With r2SCAN meta-GGA, we obtain for orthorhombic CuAg₂Zn₃ (space group Cmmm) a reflectivity (450 nm) of 54 %, a reflectivity (550 nm) of 58 %, a reflectivity (633 nm) of 87 % and a reflectivity (650 nm) of 89 %.

With r2SCAN meta-GGA, we obtain for tetragonal Sr₂CaPN (space group P4/mmm) a band gap pressure coefficient of -19.8 meV/GPa, a computed derivative of the band gap with respect to ln V of 1.15 eV, a computed change in the smallest direct energy gap per unit volumetric strain of 1.15 eV and a bulk modulus (K) of 58.0 GPa.

Calculations on hexagonal LiCeSn (space group P6₃mc) with r2SCAN meta-GGA yield a cell volume per atom of 26 A^3/atom. In experiments on LiCeSn (F-43m), the volume is 26.97 Å³/atom (diffraction).

With HSE06 hybrid DFT, we obtain for tetragonal Hf(P₂S₆)₂ (space group I4₁/a) a computed Eg (direct) of 2.91 eV, a computed SOC-corrected band gap of 2.87 eV and a computed direct band gap with SOC of 2.90 eV.

Calculations on monoclinic Sr₂NbN₃ (space group C2/c) with HSE06 hybrid DFT yield a computed band gap of 2.0 eV.

With r²SCAN+rVV10, we obtain for tetragonal Fr₃RbS₂ (space group P4̄m2) a ΔE_hull of 28 meV atom⁻¹, a volumetric mass density of 5.07 g/cm3 and an E_form (SOC) of -1.176 eV atom⁻¹.

Calculations on tetragonal BaAu₂Ge (space group I4̄m2) with r2SCAN meta-GGA yield a cell volume per atom of 27 A^3/atom.

With r2SCAN meta-GGA, we obtain for cubic ScPd₂Pb (space group Fm3̄m) a Sc-3d N(EF) per eV per Sc atom of 0.60, a Pd-4d N(EF) per eV per Pd atom of 0.24, a Pb-6s N(EF) per eV per Pb atom of 0.044 and a Pb-6p N(EF) per eV per Pb atom of 0.49.